First-principles data

## spinel MnIn2O4, (001)-plane biaxial strain: +0.75%
PET-OMat-S (machine-learned potential) results
remark: without LO-TO splitting
maximum zone-center phonon frequency (no LO-TO splitting): 548 cm⁻¹

## ZrTiO4 (I-4m2), -1% biaxial strain in the (001) plane
DFT-PBEsol results
remark: without LO-TO splitting
maximum zone-center phonon frequency (no LO-TO splitting): 681 cm⁻¹
experiment: unstrained ZrTiO4 (alloy, Pbcn): highest zone-centre phonon 799 cm⁻¹ (Raman spectroscopy)